Cu2Al3 in P-3m1 (+2.4% shear strain between [11-20] and [0001]) was studied in hybrid DFT (HSE06) (remark: without LO-TO splitting), where its ω_max(Γ) equals 348 cm⁻¹.
Within DFT (r2SCAN), CaNiPdSi2 in I-4m2 (remark: without LO-TO splitting) is found to have an ω_max(Γ) of 373 cm⁻¹.
cubic F6 Ga1 Y1 in Fm-3m was studied in DFT (LDA) (remark: without LO-TO splitting), where its ω_max(Γ) equals 667 cm⁻¹.
orthorhombic As1 La1 Mn2 Sb1 in Cmcm was studied in PET-OMat-S (machine-learned potential) (remark: doubtful: it relaxed to a cell whose proportions differ from the given one's by over 8%; without LO-TO splitting), where its ω_max(Γ) equals 274 cm⁻¹.
Within EAM (force field), Zr2AgAl3 in R-3m (remark: without LO-TO splitting) is found to have an ω_max(Γ) of 382 cm⁻¹.
Y2Ni2Te in P-6m2 (-1% biaxial strain in the (0001) plane) was studied in DFT (r2SCAN) (remark: without LO-TO splitting), where its ω_max(Γ) equals 256 cm⁻¹.
Within PET-OMat-S (machine-learned potential), orthorhombic B1 Pd2 in Pnnm (+2% [001] uniaxial strain) (remark: without LO-TO splitting) is found to have an ω_max(Γ) of 558 cm⁻¹.
rhombohedral Ga1 In3 Se6 in R3 (at the lattice parameters of In3GaS6) was studied in DFT (PBEsol) (remark: without LO-TO splitting), where its ω_max(Γ) equals 281 cm⁻¹.
Experimentally, BaS2 (C2/c) has a highest zone-centre phonon of 474 cm⁻¹ (nanostructure, Raman). Within DFT (PBEsol), orthorhombic BaS2 (barium disulfide) in Immm (remark: without LO-TO splitting) is found to have an ω_max(Γ) of 470 cm⁻¹.
Within hybrid DFT (HSE06), tetragonal Ag1 Au2 In2 Sn1 in P-4m2 (biaxially strained by -2.25% in the (001) plane) (remark: without LO-TO splitting) is found to have an ω_max(Γ) of 150 cm⁻¹.
Within DFT (PBEsol), triclinic Ag2 Al1 Cd1 Ga1 S8 Zn3 in P1 (remark: without LO-TO splitting) is found to have an ω_max(Γ) of 435 cm⁻¹.
rhombohedral Ge2 S3 in R-3 was studied in r2SCAN+rVV10 (remark: without LO-TO splitting), where its ω_max(Γ) equals 314 cm⁻¹.
Within rVV10, monoclinic O3 Pd1 Te1 in P21/m (biaxially strained by -1% in the (001) plane) (remark: without LO-TO splitting) is found to have an ω_max(Γ) of 614 cm⁻¹.
Within DFT (PBEsol), tetragonal Cu1 Ir2 Pt1 in P4/mmm (remark: without LO-TO splitting) is found to have an ω_max(Γ) of 242 cm⁻¹.
CaCd2Zn2Te5 in R3m (-0.75% uniaxial strain along [0001]) was studied in hybrid DFT (HSE06) (remark: without LO-TO splitting), where its ω_max(Γ) equals 232 cm⁻¹.
cubic Cu1 Hf1 Mo1 Zr1 in F-43m was studied in hybrid DFT (HSE06) (remark: without LO-TO splitting), where its ω_max(Γ) equals 193 cm⁻¹.